| Compound | Space group | System | Theory | Cell volume per atom [Å^3/atom] | experiment |
|---|---|---|---|---|---|
| orthorhombic IrCu3Al8 | C222 | - | PET-OMAD-S (machine-learned potential) | 14.8 | - |
| trigonal ScLuAl2O6 | P-3m1 | - | PBEsol | 10.7 | - |
| rock-salt ZrN | Fm-3m | -1.6% uniaxial strain along [001] | PBE | 12.0 | unstrained ZrN (Fm-3m): volume = 11.99 Å³/atom (diffraction) |
| monoclinic ordered Sn0.625Ge0.375O | Cm | at 0.5 GPa | LDA | 15.3 | - |
| CrB-type calcium monosilicide | Cmcm | -3% uniaxial deformation along [010] | PBE | 23.5 | unstrained CaSi (Cmcm): volume = 24.22 Å³/atom (diffraction) |
| orthorhombic ordered Mg0.5Hg0.5Se0.5Te0.5 | Pmm2 | - | PET-OMAD-S (machine-learned potential) | 30.6 | - |
| cubic SrCo3O4 | Pm-3m | - | PET-OMat-S (machine-learned potential) | 12.1 | - |
| monoclinic ordered Sc1.5Al0.5BN3 | Cm | at 5 GPa | PBE | 11.8 | - |
| TaVMo2Se8 | P-6m2 | - | optB88-vdW | 22.0 | - |
| orthorhombic W2MoO9 | Cmmm | -0.75% uniaxial deformation along [010] | PET-OMat-S (machine-learned potential) | 15.4 | - |
| tetragonal K2Mg2SbBi | P4mm | - | PBE+D3(BJ) | 31.7 | - |
| tetradymite-type Bi2SeTe2 | - | - | rev-vdW-DF2 | 32.8 | - |